Compound, Symmetry, Method, Result, observed
V₃S₄Se₂, P3m1, MS0, density of states within about 0.2 eV of the Fermi level 0.114 states/eV per atom; spin polarisation near the Fermi level 87.76 %; largest spin moment on one atom 1.099 μB, -
UAsTe, P4/nmm, PBEsol+SOC, net moment 0.6 μB/atom, UAsTe (I4/mmm): saturation moment per atom 0.43 μB (magnetization)